{"compound": "BaNiAs", "space_group": "Pnma", "method": "r²SCAN", "volume [Å³ per atom]": 24}
{"compound": "sodium hexafluorohafnate", "space_group": "C2/c", "method": "r²SCAN", "volume [Å³ per atom]": 13}
{"compound": "Tl2BiCu3Se4", "space_group": "P-1", "system": "element: Cu, temperature: 600, vacancies: 0", "method": "PET-MAD corrected by r2SCAN+rVV10, by classical dynamics", "log tracer diffusion coefficient of Cu (or its upper limit) at 600 K in the perfect crystal [log₁₀ of cm²/s]": -5.07, "log10 of Cu's ionic conductivity (or its upper limit) at 600 K in the perfect crystal, in dynamics under a potential corrected by DFT [S/cm]": -0.19, "activation energy of Cu's diffusion in the perfect crystal, in dynamics under a potential corrected by DFT [eV]": 0.13}
{"compound": "BeAl2Se4", "space_group": "I-4", "method": "HSE06", "calculated band gap [eV]": 3.3}
{"compound": "Ba2MgH6", "space_group": "P-3m1", "system": "ion: H, by: vacancy, directions: 1", "method": "r2SCAN (on a learned potential's structures, which DFT didn't relax again where its forces were small, with any size correction from that potential's own relaxations)", "migration barrier for H by vacancies [eV]": 0.32}
{"compound": "Ti2Au2C", "space_group": "P-3m1", "method": "r²SCAN", "energy of formation [eV per atom]": -0.6}
{"compound": "BaTi2Al20", "space_group": "Fd-3m", "method": "r²SCAN", "volume [Å³ per atom]": 17}
{"compound": "Li4Sc5Po6Te4", "space_group": "C2/m", "method": "r2SCAN+rVV10", "energy of formation [eV per atom]": -1.2}
{"compound": "RbMgScF6", "space_group": "F-43m", "method": "r²SCAN", "density [g/cm³]": 3.39, "energy above competing phases [meV/atom]": 28, "cohesive energy [eV/atom]": 5.15}
{"compound": "Co5Ir3P4", "space_group": "P-42m", "system": "(001) surface", "method": "PET-MAD", "transition-state energy for splitting N2 by a learned potential, which relaxed the structures [eV]": 2.11, "adsorption energy of whole N2 by a learned potential, which relaxed the structures [eV]": -0.80, "energy of N2's fragments side by side by a learned potential, which relaxed the structures [eV]": -0.15}
{"compound": "+0.5%-strained surface terminated by HO–Si–Si(O)–OH dimers", "method": "PBE", "strain and crowding energy [eV per dimer]": 0.74, "ionisation energy [eV]": 4.68}
{"compound": "post-perovskite sodium nickel fluoride", "method": "r²SCAN", "density [g/cm³]": 4.20, "energy above competing phases [meV/atom]": 15, "cohesive energy [eV/atom]": 4.23}
{"compound": "magnesium metasilicate", "space_group": "P-1", "method": "r²SCAN", "net moment [μB per atom]": 0.0}
{"compound": "TlCu3Se2", "space_group": "C2/m", "system": "element: Cu, temperature: 600, vacancies: 0", "method": "PET-MAD, by classical dynamics", "remark": "the mean slope of a curved Arrhenius plot", "activation energy of Cu's diffusion in the perfect crystal, in dynamics under a universal potential [eV]": 0.49}
{"compound": "MnClF", "space_group": "R-3m", "method": "r2SCAN+rVV10", "energy of formation [eV per atom]": -2.3}
{"compound": "ZnAlAsSe", "space_group": "R3m", "method": "r2SCAN+rVV10", "energy of formation [eV per atom]": -0.7}
{"compound": "AcPt2Pb2", "space_group": "P21/m", "method": "r²SCAN", "density [g/cm³]": 13.51, "energy above competing phases [meV/atom]": 8, "cohesive energy [eV/atom]": 4.82, "states at Fermi level [per eV per atom]": 0.57}
{"compound": "tin dichloride difluoride", "space_group": "I4/mmm", "method": "r2SCAN+rVV10", "net moment [μB per atom]": 0.0}
{"compound": "La3Si6N11", "space_group": "P4bm", "method": "r²SCAN", "energy of formation [eV per atom]": -1.5}
{"compound": "KNdTe4", "space_group": "P4/nbm", "method": "r2SCAN+rVV10", "density [g/cm³]": 5.54, "energy above competing phases [meV/atom]": -2}
{"compound": "BaSrZnCl6", "space_group": "P21", "method": "r2SCAN+rVV10", "calculated least direct gap [eV]": 5.35}
{"compound": "Ba3NiCu2", "space_group": "Cmcm", "system": "(010)-oriented surface, ISPIN = 1", "method": "r²SCAN", "surface energy [J/m²]": 0.2}
{"compound": "DyMgNi4", "space_group": "F-43m", "method": "r²SCAN", "energy of formation [eV per atom]": -0.4}
{"compound": "PaAuHg2", "space_group": "Fm-3m", "method": "r²SCAN", "density [g/cm³]": 15.34, "energy above competing phases [meV/atom]": 162, "cohesive energy [eV/atom]": 2.77, "states at Fermi level [per eV per atom]": 0.69}
{"compound": "HfV2Ga4", "space_group": "I4/mmm", "system": "(112)-oriented surface", "method": "r²SCAN", "work function [eV]": 4.5}
{"compound": "K2NiF4-type C2S", "space_group": "I4/mmm", "method": "r²SCAN", "bulk modulus [GPa]": 172, "experiment": "Ca2SiO4 (P21/c): bulk modulus 103 GPa (powder)"}
{"compound": "niobium-doped MoSe2 with a dopant concentration of 10^20 cm⁻³, grown at 1100 °C and anion share 0.7", "method": "VASP (PBEsol with hybrid band edges)", "log10 of the holes per cm³": 19.07, "acceptor level [eV]": 0.147, "log10 of the solubility per cm³": 20.77, "supersaturation [eV]": -0.573}
{"compound": "lead scandium tantalate", "space_group": "R3", "method": "r²SCAN", "density [g/cm³]": 8.98, "energy above competing phases [meV/atom]": 12, "cohesive energy [eV/atom]": 6.06}
{"compound": "RbPd2P2", "space_group": "I4/mmm", "method": "PBE", "density [g/cm³]": 5.10, "cohesive energy [eV/atom]": 3.49, "states at Fermi level [per eV per atom]": 0.46}
{"compound": "Ni3N", "space_group": "P6322", "method": "r²SCAN", "density [g/cm³]": 8.22, "energy above competing phases [meV/atom]": 31, "cohesive energy [eV/atom]": 4.66, "states at Fermi level [per eV per atom]": 0.53, "experiment": "Ni3N (hexagonal, P6322): density 7.66 g/cm³"}
{"compound": "RbAu5Sn4", "space_group": "P-3m1", "method": "PBE", "calculated band gap [eV]": 0.0}
{"compound": "Ca2IrH5", "space_group": "I4mm", "method": "HSE06", "calculated band gap [eV]": 1.6}